Computed values

## Ga2AlNAs2 in Cm
vdW-DF results
electronic density of states near the Fermi level (within about 0.2 eV): 0.024 states/eV per atom

## tetragonal MgMnGe in P4/nmm
r2SCAN meta-GGA results
electronic density of states near the Fermi level (within about 0.2 eV): 0.510 states/eV per atom
spin polarization around the Fermi energy: -12.85 %
largest on-site spin moment: 2.777 μ_B
experiment: ordered moment 3.3 μB (powder, for Mn, 2 K, neutron diffraction)

## rhombohedral W6Ag in R-3
vdW-DF-cx results
electronic density of states near the Fermi level (within about 0.2 eV): 0.579 states/eV per atom

## trigonal Zr2Pd4ZnAl in P-3m1
r2SCAN meta-GGA results
electronic density of states near the Fermi level (within about 0.2 eV): 0.613 states/eV per atom

## Mg8PdAu2 in Immm, (001) surface, 6.2 Å film
HSE06 hybrid DFT results
remark: doubtful
electronic density of states near the Fermi level (within about 0.2 eV): 0.321 states/eV per atom

## Zr5In3, (110)-oriented film, about 8 Å thick ({101} on the underlying tetragonal axes)
HSE12 results
electronic density of states near the Fermi level (within about 0.2 eV): 0.712 states/eV per atom

## NbFeNi2 in I4/mmm, (100) surface, 5.4 Å film
PBEsol+SOC results
electronic density of states near the Fermi level (within about 0.2 eV): 1.109 states/eV per atom
largest on-site spin moment: 2.790 μ_B
maximum absolute m_orb over all atomic sites: 0.086 μ_B

## In3Se4 in C2/m, (010) surface, 9.9 Å film
r2SCAN meta-GGA results
remark: doubtful: a missing or small moment may come from starting with too little spin, or none
electronic density of states near the Fermi level (within about 0.2 eV): 0.098 states/eV per atom